orthorhombic AgLiAu6 [#65], +1.5% uniaxial strain along [010] by DFT-HSE06 -> atomic volume 17.1 Å³/atom
LiAgTa2O6 [R3] by vdW-DF-cx -> atomic volume 11.5 Å³/atom
orthorhombic In6Sb2SeS3 [#38] by PET-OMAD-S (machine-learned potential) -> atomic volume 24.3 Å³/atom
TlSe-type thallium indium ditelluride, at 6 GPa by DFT-HSE06 -> atomic volume 28.4 Å³/atom [experiment: TlInTe2 (I4/mcm) at ambient pressure: volume = 32.38 Å³/atom (diffraction)]
tetragonal Zn3MnSe4 [#111] by HISS -> atomic volume 23.5 Å³/atom
Ca2MgN6C6O6 [R-3] by vdW-DF2 -> atomic volume 10.6 Å³/atom
rhombohedral PdZrSi2 [#166] by SG4 -> atomic volume 15.9 Å³/atom
monoclinic Cu3LaGe [#8] by DFT-PBEsol -> atomic volume 17.1 Å³/atom
K2TaNbO6 [Imm2], -2% biaxial strain in the (010) plane by MACE-MPA-0 (machine-learned potential) -> atomic volume 13.0 Å³/atom
cubic AlN (aluminum nitride) [#225], +1.2% biaxial strain in the (001) plane by WC -> atomic volume 8.5 Å³/atom [experiment: unstrained AlN (P63mc): volume = 10.43 Å³/atom (diffraction)]
InAl2P3 [I-4m2], +1% uniaxial strain along [001] by DFT-r2SCAN -> atomic volume 22.2 Å³/atom
tetragonal LiAlTe2 (lithium aluminum telluride) [#122] by DFT-r2SCAN -> atomic volume 30.2 Å³/atom